We ran SevenNet-l3i5 (machine-learned potential) on Pb2SnHfO6 [R3m] and found that its cell volume per atom is 14 Å3/atom.
When chalcopyrite CuInSe2 [I-42d] is calculated with GGA-PBE, the cell volume per atom is 25 Å3/atom. Experimentally, it has a volume of 24.24 Å³/atom (diffraction).
When ordered Zn0.5Mg0.5Se0.5Te0.5 [P3m1, #156] is calculated with GGA-PBE, the ΔHf is -0.7 eV per atom.
When ordered NbS1.5Se0.5 [P3m1, #156] is calculated with vdW-DF-C09 (remark: doubtful), the near-Fermi-level density of states (DOS, window half-width ≈ 0.4 eV) is 0.697 states/eV per atom.
We ran GGA-PBE on In [I41/amd] (remark: without LO-TO splitting) and found that its highest phonon wavenumber at q = 0 (without LO–TO splitting) is 109 1/cm.
When 3C-carborundum is calculated with SevenNet-0 (machine-learned potential), the Voigt–Reuss–Hill shear modulus is 119.2 GPa, the E_VRH is 299.6 GPa, the ΔE relative to P3m1 is -2.94 meV/atom, the νH is 0.257, the empirically estimated Vickers hardness is 17.99 GPa and the polycrystalline P-wave velocity is 10.72 km s⁻¹. In experiments on it, the shear modulus is 168.3 GPa (β, cubic), the Young's modulus is 450 GPa (polycrystal, CVD, average of commercial grades), the Poisson's ratio is 0.17 (3C, 298 K, isotropic aggregate average from single-crystal elastic constants), the microindentation hardness is 2500 kgf/mm² (β, cubic) and the longitudinal speed of sound is 11.2 km/s (cubic).
When ferruccite (sodium borofluoride) [Cmcm, #63] is calculated with r²SCAN, the calculated band gap is 9.0 eV.
We ran vdW-DF-cx on tantalum(IV) carbide [P-62m, #189] and found that its cell volume per atom is 12 Å3/atom. In experiments on TaC (Fm-3m), the volume is 11.04 Å³/atom (diffraction).